Computed values

* MoReS4 (space group Cm): r²SCAN+D3(BJ) V/N 18 Å^3/atom
* NbReS4, two-dimensional (2D) nanosheet, +2.4% equibiaxial in-plane strain: r2SCAN orientationally averaged effective hole mass (harmonic average) 1.354 m_0
* TaNbO5 (space group P2/m), (010)-plane biaxial strain: -0.5%: PBEsol unit-cell edge length a 6.163 Å, b 3.789 Å, cell parameter along the c axis 7.294 Å, crystallographic density Dx 6.899 g cm⁻³, mean distance to the closest neighbouring atom 1.950 Å, shortest Ta–X distance (X in the first shell) 1.921 Å
* Li2MnF4 (space group Cmmm), (001)-plane biaxial strain: -1%: PBEsol maximum local spin moment 4.547 Bohr magnetons, energy difference ΔE with respect to the unstrained lattice 1.001 meV/atom, average of the two in-plane principal stresses (tension taken as positive) -0.934 GPa
* SnGeSi2O8 (space group Immm), at p = 3 GPa: HSE06@PBE calculated band gap 4.6 eV
* PdNi (space group P-6m2): PBEsol net magnetic moment μ 0.5 μ_B/atom
* CuGaO2 (space group R3m): SevenNet-l3i5 (machine-learned potential) G_VRH 18.59 GPa, Young's modulus (Voigt–Reuss–Hill average) 52.54 GPa, elastic stiffness coefficient c11 132.7 GPa, elastic stiffness coefficient c12 85.26 GPa, elastic stiffness coefficient c13 86.00 GPa, elastic stiffness coefficient c33 127.6 GPa
* BaCaCr2O6 (space group P4/mmm), (001)-plane biaxial strain: -2%: PBE (remark: not the ground state) electronic DOS in a window of about ±0.2 eV centered on the Fermi energy 0.648 states/eV per atom, spin polarisation near the Fermi level 93.83 %
* Al4Te2SeS (space group Cm): PET-OMAD-S (machine-learned potential) (remark: without LO-TO splitting) highest Γ-point phonon frequency 433 cm⁻¹
* Ag3Cu3Sb2 (space group Pmm2): PBE electronic DOS in a window of about ±0.2 eV centered on the Fermi energy 0.283 states/eV per atom
* TiTaS2Te2, two-dimensional (2D) nanosheet, +1% equibiaxial in-plane strain: PBEsol workfunction 4.7 eV
* Ir2GeSi (space group P21): r2SCAN calculated band gap 0.0 eV
* AgAuO (space group Cmme): PBEsol orientationally averaged effective hole mass (harmonic average) 0.266 m_0
* SnMoO5 (space group Pmn21): PET-OMat-S (machine-learned potential) maximum phonon frequency at Γ (simulation cell) 874.4 cm⁻¹
* PbCdSTe (space group P4/mmm): PET-OMat-S (machine-learned potential) V/N 29 Å^3/atom
* HfZr4O10 (space group I4/mmm): PBEsol V/N 11 Å^3/atom
* WAl5 (space group P6322): PET-MAD-S 1.6 (machine-learned potential) heat of formation -0.2 eV per atom
* BaSrHfTiO6 (space group F-43m): PBEsol G_VRH 107.8 GPa, Young's modulus (Voigt–Reuss–Hill average) 269.2 GPa, elastic stiffness coefficient c11 341.8 GPa, elastic stiffness coefficient c12 96.82 GPa, elastic stiffness coefficient c44 98.97 GPa
* FePdPt2 (space group Pmmm): MACE-MPA-0 (machine-learned potential) heat of formation -0.2 eV per atom
* Ru4GeSi (space group P-6m2): r2SCAN electronic DOS in a window of about ±0.2 eV centered on the Fermi energy 0.887 states/eV per atom, spin polarisation near the Fermi level -48.70 %, maximum local spin moment 1.070 Bohr magnetons
* Sr2TiPbO6 (space group P4/mmm): r2SCAN (remark: doubtful: it includes the strain energy of another functional's geometry) heat of formation -2.6 eV per atom
* hafnium orthosilicate (space group P-6m2), (10-10)-plane biaxial strain: -1%: PBEsol energy difference ΔE with respect to the unstrained lattice 1.584 meV/atom, average of the two in-plane principal stresses (tension taken as positive) -1.086 GPa
* Cd2Zn6S6TeSe (space group Pm), (100)-plane biaxial strain: +1%: PBEsol V/N 22 Å^3/atom
* HfZr2S3Se3 (space group P3m1), -4.5% uniaxial strain along [11-20]: HSE06 calculated band gap 0.7 eV
* InAlN2 (space group P3m1), uniaxial strain ∥ [0001]: -1.5%: PBEsol V/N 13 Å^3/atom
* Al2NP (space group P-4m2), same cell size and shape as Ga2NP: PBE mean distance to the closest neighbouring atom 2.146 Å, mean bond length between the Al site and its 4 nearest neighbours 2.189 Å
* erniggliite (Tl2As2SnS6): PBE (remark: doubtful) static k value 19
* W2MoO9 (space group Cmmm), (001)-plane biaxial strain: -1%: PBE maximum first-shell bond length around molybdenum 1.917 Å, εzz (z normal to the (001) plane) 0.118 %
* MgZnO2 (space group P-4m2), shear strain of +3.6% between the [100] and [001] directions: LDA lowest ω_opt(Γ) (< 0 if imaginary) 185.4 cm⁻¹, average high-frequency dielectric constant 3.715, orientationally averaged refractive index in the long-wavelength limit 1.927
* YLuSi2O7 (space group C2), at 4.5 GPa: PBEsol calculated min. direct gap 4.781 eV
* Ga2TeSe (space group R3m), (0001)-plane biaxial strain: -2%: PBE+D3(BJ) lowest ω_opt(Γ) (< 0 if imaginary) 50.61 cm⁻¹
* anatase-type zirconium oxide (space group I41/amd), at p = 3 GPa: PBEsol calculated min. direct gap 4.087 eV; vs experimental value: ZrO2 (monoclinic, P21/c) at ambient pressure: smallest direct gap 5.3 eV (electron energy loss spectroscopy)